Compound; Space group; Method; Calculated VBM–CBM gap [eV]; measured
AlLi2RhS4; P-3m1, No. 164; HSE06 hybrid DFT; 2.39; -
SrZrAsH; P4/nmm; GGA-PBEsol; 0.00; -
Mg3NiO4; Pm-3m, No. 221; HSE06 hybrid DFT; 5.09; -
CsRbCa2F6; Fm-3m; r2SCAN0; 10.25; -
RbLu2OF5; P3m1; r2SCAN meta-GGA; 5.78; -
CsMn2OSb; I4mm, No. 107; r2SCAN+rVV10; 0.00; -
MoO12P2Th2; C2/c, No. 15; r2SCAN+U; 3.74; -
KTl; R32; r2SCAN meta-GGA; 0.00; -
I7SbSi; P63, No. 173; HSE06 hybrid DFT; 2.81; -
β-strontium bromide; -; r2SCAN+rVV10; 4.78; -
Ba2Cl4O4; Pmn21, No. 31; HSE06 hybrid DFT; 6.91; -
Li3NaO4Ti; Fmm2, No. 42; an optimally tuned hybrid; 7.68; -
CsInBr4; I41/a; HSE06 hybrid DFT; 4.22; -
Ti2VB6; P6/mmm; GGA-PBE; 0.00; -
calcium polonide; Fm-3m, No. 225; HSEsol; 1.99; -
Li3SbSe3; P63, No. 173; GGA-PBE; 2.40; -
AsCuSr; P63/mmc, No. 194; HSE06 hybrid DFT; 0.54; -
strontium iodide; Pnnm, No. 58; HSE06 hybrid DFT; 4.83; -
BaO6PaU; P212121, No. 19; r2SCAN+U; 2.41; -
BaSrP2Se6; P21; HSEsol; 3.16; -
Au4CSc3; Immm, No. 71; r2SCAN meta-GGA; 0.00; -
MnO4Pt; Fdd2, No. 43; r2SCAN+U; 0.36; -
rubidium hydroxide; P4mm, No. 99; HSE06 hybrid DFT; 5.62; -
α-PbO2-type tin dioxide; Pbcn, No. 60; HSE06 hybrid DFT; 3.22; SnO2 (Pbcn): band gap = 3.74 eV (film, optical transmission)